Simulation summary

1. β-TaNO, (010) surface, 5.1 Å thick film: WC valence band maximum below the vacuum level 3.34 eV
2. Ba₃ZrSn₂O₉ (P3̄m1, trigonal), neutral V(Ba) defect (site 2 of 2), 45-atom host supercell: AM05 (remark: doubtful: the moment doesn't fit the electron count, so bands are partly filled on this k-mesh) total spin magnetic moment of the cell 1.642 μB, max. atomic spin moment m_s 0.075 μB
3. La2AgCuSi2 (P-6m2), (11-20) surface, 8.5 Å film: RPBE near-Fermi-level density of states (DOS, window half-width ≈ 0.2 eV) 0.581 states/eV per atom
4. In2Ga2AsSb3 (P1), Cd substituting for Ga (next to 4 Sb), 1 in 8: WC (remark: doubtful: it includes the strain energy of another functional's geometry) ΔE_sub 0.82 eV
5. HfZr₂TiO₈ (I4̄, tetragonal), neutral V(Zr) defect (4-fold site), 24-atom supercell, referenced to the pure elements: r²SCAN (remark: doubtful: it includes the strain energy of another functional's geometry) E_f 14.96 eV
6. GeSi₂ (P3m1, trigonal), (112̄0) surface, H-terminated 7.9 Å slab: r²SCAN CBM depth below vacuum 3.34 eV
7. Ti₄NbN₅ (R3̄m, rhombohedral), O(N) defect (site 2 of 3), x_O = 20%: GGA-PBEsol near-Fermi-level density of states (DOS, window half-width ≈ 0.4 eV) 0.476 states/eV per atom
8. MnP-type NiSi (Pnma), (100) surface, 15.3 Å film: PBE+D2 (remark: doubtful: it includes the strain energy of another functional's geometry) surface energy γ 2.68 J/m²
9. Ti₂CrSi₆ (C222, orthorhombic), (001) surface, 19.3 Å thick film: GGA-PBEsol (remark: doubtful: it includes the strain energy of another functional's geometry) surface energy γ 2.17 J/m²
10. vacancy-ordered double perovskite Cs2SnCl6 (Fm-3m), (111) surface, 12.4 Å film: PBEsol+D3(BJ) calculated direct gap E_g,dir 2.818 eV [lab value: bulk Cs2SnCl6 (Fm-3m): optical gap 4.53 eV (powder, diffuse reflectance)]
11. marcasite-type CuSe₂, (010) surface, 15.3 Å thick film: PBE+D3(BJ) (remark: doubtful: it includes the strain energy of another functional's geometry) surface energy γ 0.49 J/m²
12. SnS₂ (I4̄2d, tetragonal): GGA-PBEsol volume 27.5 Å³ per atom
13. W₂MoSi₆ (C2/m, monoclinic), As(Si) defect (next to 2 Mo, 5 Si and 3 W), substitution level 1/30: r²SCAN a-axis lattice constant 8.450 Å, b 3.215 Å, c-axis length 9.650 Å, ⟨d_NN⟩ (dopant site, 10-fold coordination) 2.648 Å, change in cell volume per atom 0.505 %
14. Hf₃TaSSe₇ (Cm, monoclinic), isolated sheet, 2 monolayers: GGA-PBE calculated electronic band gap 0.00 eV
15. α-Fe, (111) surface, 10.5 Å thick film: GGA-PBE (remark: doubtful: it includes the strain energy of another functional's geometry) surface energy γ 2.82 J/m² [lab value: Fe (δ, Im-3m): mean surface energy 1.91 J/m² (at melting point, in argon, zero creep)]
16. Ga₅AlAs₄Sb₂ (P1, triclinic), Pb(Ga) defect (site 3 of 5), substitution level 1/10: r²SCAN a-axis lattice constant 4.181 Å, b 7.241 Å, c-axis length 11.02 Å, ⟨d_NN⟩ (dopant site, 4-fold coordination) 2.762 Å, change in cell volume per atom 3.899 %
17. InAlPSb (P3m1, trigonal), (112̄0) surface, 6.4 Å thick film: GGA-PBE surface energy γ 0.33 J/m²
18. Pb₃S₂Se (P1̄, triclinic), neutral Se(S) defect (site 3 of 3), 36-atom supercell, referenced to the pure elements: DFT-LDA (remark: doubtful: it includes the strain energy of another functional's geometry) E_f 0.06 eV
19. Zr2CSn MAX phase (P63/mmc), B substituting for C, 1 in 8: GGA-PBE near-Fermi-level density of states (DOS, window half-width ≈ 0.4 eV) 0.384 states/eV per atom
20. Ti₂ZrSe₄Te₂ (C2/m, monoclinic): r2SCAN+D3(BJ) Ti–neighbour distance averaged over the 6 closest atoms 2.668 Å
21. NbC, (001) surface slab, ≈11 Å thick, Nb → Ta substitution at the outermost Nb sites: MS2 vacuum work function 3.69 eV
22. Ge₅Sn (I4̄m2, tetragonal), (100) surface, H-terminated 4.1 Å slab: MACE-MPA-0 (machine-learned potential) γ (relative to bulk and molecular H₂) 0.297 J/m²
23. RuNi (R3̄m, rhombohedral), (112̄0) surface, 5.2 Å thick film: r²SCAN avg. NN distance r_NN 2.453 Å, slab thickness between the outermost nuclei 3.591 Å, smallest interatomic separation 2.449 Å
24. CeB6 (Pm-3m), (111) surface, 7.1 Å film: r²SCAN net spin moment 0.13 μB per atom
25. B1 NaBr, (110) surface, 8.5 Å thick film: PBE+D4 calculated electronic band gap 3.68 eV [lab value: bulk NaBr (NaCl structure, Fm-3m): band gap 7.5 eV (approximate value)]
26. InCl (Cmcm, orthorhombic), (100) surface, 8.6 Å thick film: r²SCAN valence band maximum below the vacuum level 5.30 eV
27. WMo3O12 (Cm), sheet, 2 layers: rev-vdW-DF2 (remark: doubtful) CBM depth below vacuum 7.68 eV
28. In6Te3Se2S (Cm), sheet, 1 layer: PBE+D3(BJ) (remark: doubtful) CBM depth below vacuum 4.14 eV
29. Al, (112̄0) surface slab, ≈10 Å thick, Al → Sc substitution at the outermost Al sites: GGA-PBE vacuum work function 3.39 eV
30. Sc₂Se₂Te (R3̄m, rhombohedral), isolated sheet, 1-layer: HSE calculated electronic band gap 1.85 eV
31. TiO2 (Pnma), (010) surface, 5.6 Å film: GGA-PBEsol avg. NN distance r_NN 1.803 Å, slab thickness between the outermost nuclei 4.978 Å, smallest interatomic separation 1.797 Å
32. Sc₂PBr₃ (P4/mmm, tetragonal): DFT-LDA volume 23.7 Å³ per atom